DFT results

compound, symmetry, system, measured, functional, result
Y₂Re₄SiGeC₂, "Amm2, orthorhombic", +2.4% (001) biaxial strain, -, PBE, lattice constant a 7.553 Å; lattice constant b 4.063 Å; lattice constant c 10.68 Å; density 10.61 g/cm³; mean distance to the nearest neighbour 2.227 Å; shortest distance from Y to its first shell of neighbours 2.800 Å
Nb₈Ni₂SnSi, "P422, tetragonal", +0.75% (110) biaxial strain, -, PBEsol, lattice constant a 6.255 Å; lattice constant c 5.088 Å; density 8.404 g/cm³; mean distance to the nearest neighbour 2.559 Å; shortest distance from Sn to its first shell of neighbours 2.544 Å; longest distance from Sn to its first shell of neighbours 2.814 Å
Cd₅Se₂Te₃, "I4̄m2, tetragonal", pressurized to 4 GPa, -, PBE, lattice constant a 4.458 Å; lattice constant c 31.05 Å; density 5.936 g/cm³; mean distance to the nearest neighbour 2.704 Å; shortest distance from Cd to its first shell of neighbours 2.635 Å; longest distance from Cd to its first shell of neighbours 2.773 Å
Al₄Te₂SeS, "P3m1, trigonal", -3% (0001) biaxial strain, -, PBE+D3(BJ), lattice constant a 3.740 Å; lattice constant c 16.78 Å; density 3.872 g/cm³; mean distance to the nearest neighbour 2.495 Å; shortest distance from Se to its first shell of neighbours 2.457 Å; longest distance from Se to its first shell of neighbours 2.457 Å
CsPbI₂Br, "P4/mmm, tetragonal", pressurized to 4 GPa, -, PBEsol, lattice constant a 5.963 Å; lattice constant c 5.565 Å; density 5.654 g/cm³; mean distance to the nearest neighbour 3.121 Å; shortest distance from Pb to its first shell of neighbours 2.782 Å; longest distance from Pb to its first shell of neighbours 2.982 Å
SrMgCuSb₂, "P3m1, trigonal", -, -, PBEsol, lattice constant a 4.438 Å; lattice constant c 7.838 Å; density 5.203 g/cm³; mean distance to the nearest neighbour 2.838 Å
Sc₂AlGaO₆, "R3, rhombohedral", -, -, PBEsol, lattice constant a 5.117 Å; lattice constant c 13.47 Å; density 4.608 g/cm³; mean distance to the nearest neighbour 1.937 Å; shortest distance from Ga to its first shell of neighbours 1.935 Å; longest distance from Ga to its first shell of neighbours 2.092 Å
W₂SSe₃, "P3m1, trigonal", -, -, PBE+D3(BJ), lattice constant a 3.247 Å; lattice constant c 12.62 Å; density 9.170 g/cm³; mean distance to the nearest neighbour 2.494 Å
FeCo₃PtNi₃, "Pmm2, orthorhombic", +2.4% uniaxial deformation along [010], -, PBEsol, lattice constant a 2.526 Å; lattice constant b 8.281 Å; lattice constant c 4.345 Å; density 11.03 g/cm³; mean distance to the nearest neighbour 2.471 Å; shortest distance from Co to its first shell of neighbours 2.450 Å
NbMoN₂, "P3̄m1, trigonal", -, -, r²SCAN, lattice constant a 2.888 Å; lattice constant c 5.757 Å; density 8.659 g/cm³; mean distance to the nearest neighbour 2.194 Å; shortest distance from N to its first shell of neighbours 2.186 Å; longest distance from N to its first shell of neighbours 2.220 Å
YInAl₆O₁₂, "P1, triclinic", -, -, PBE, lattice constant a 6.182 Å; lattice constant b 6.414 Å; lattice constant c 6.665 Å; density 4.171 g/cm³; mean distance to the nearest neighbour 1.837 Å
W₃Mo₂, "C2/m, monoclinic", -1.6% (001) biaxial strain, -, r²SCAN, lattice constant a 9.850 Å; lattice constant b 3.114 Å; lattice constant c 7.056 Å; density 15.88 g/cm³; mean distance to the nearest neighbour 2.704 Å; shortest distance from W to its first shell of neighbours 2.703 Å
Sb2O3, Pccn, +4.5% biaxial strain in the (001) plane, "Sb2O3 (Pccn): a = 4.9, b = 12.449, c = 5.41 Å (diffraction, on the paper's own axes); unstrained Sb2O3 (valentinite, Pccn): density = 5.79 g/cm³", PBEsol, lattice constant a 5.124 Å; lattice constant b 12.81 Å; lattice constant c 5.363 Å; density 5.499 g/cm³; mean distance to the nearest neighbour 2.016 Å; shortest distance from Sb to its first shell of neighbours 2.004 Å
delafossite EuCuO₂, -, -, "a = 3.632, c = 17.074 Å (delafossite)", PBE, lattice constant a 3.695 Å; lattice constant c 17.11 Å; density 6.095 g/cm³; mean distance to the nearest neighbour 1.949 Å
ZrNb₃Si₄, "Pm, monoclinic", pressurized to 2 GPa, -, r²SCAN, lattice constant a 5.087 Å; lattice constant b 3.737 Å; lattice constant c 6.608 Å; density 6.375 g/cm³; mean distance to the nearest neighbour 2.516 Å; mean distance from the Nb site to its 7 nearest neighbours 2.663 Å
Hf2TiC3, P-3m1, -, -, PBE, lattice constant a 3.225 Å; lattice constant c 7.864 Å; density 10.33 g/cm³; mean distance to the nearest neighbour 2.265 Å; shortest distance from Ti to its first shell of neighbours 2.229 Å; longest distance from Ti to its first shell of neighbours 2.229 Å